Task: estimate the GGA-PBEsol result for Ge2N2O in Cmc21.
Answer: a 9.344 Å, b-axis lattice constant 5.783 Å, cell parameter along the c axis 5.127 Å, density 4.539 g/cm3, avg. NN distance r_NN 1.790 Å and average distance between Ge and its 4 nearest neighbours 1.816 Å
In the lab, Ge2N2O (Cmc21) shows a = 9.312, b = 5.755, c = 5.105 Å (diffraction, on the paper's own axes).

Task: estimate the RPBE result for hcp Ir in P63/mmc.
Answer: computed energy gap 0.0 eV
In experiments on Ir (phase not stated), the band gap is 0 eV (metallic, no gap).

Q: What does SCAN give for a neutral Mo-on-W antisite in WMoSTe3 in P3m1 (24-atom cell, from the pure elements) (remark: doubtful: it includes the strain energy of another functional's geometry)?
A: The formation energy E_f is -0.7 eV.

Q: What does GGA-PBEsol give for the (11-20) surface of MgHgZn2S4 in P3m1 (7.8 Å film)?
A: The computed minimum direct band gap is 1.992 eV.

Task: estimate the rVV10 result for ordered SnGeTe0.5S2.5 in P21.
Answer: density 4.061 g/cm3, avg. NN distance r_NN 2.389 Å, a 6.984 Å, b-axis lattice constant 10.63 Å, cell parameter along the c axis 7.684 Å and cell angle beta (conventional cell) 106.0 °

Task: estimate the GGA-PBE result for a neutral hafnium vacancy (VHf) (14-fold site) in Hf6NiSb2 in P31m (27-atom cell).
Answer: largest displacement of a host atom 0.164 Å

Q: What does PBE+D4 give for tellurium-site antimony (SbTe) in ordered In0.5Ga0.5Se0.75Te0.25 in P3m1 (1 in 4) (remark: doubtful: the moment doesn't fit the electron count, so bands are partly filled on this k-mesh)?
A: The total spin magnetic moment of the cell is 0.666 μ_B and the maximum site-projected spin moment is 0.316 μ_B.

Q: What does HSE06 hybrid DFT give for ordered Sn0.125Ge0.25Si0.625 in Cm?
A: The computed energy gap is 0.9 eV.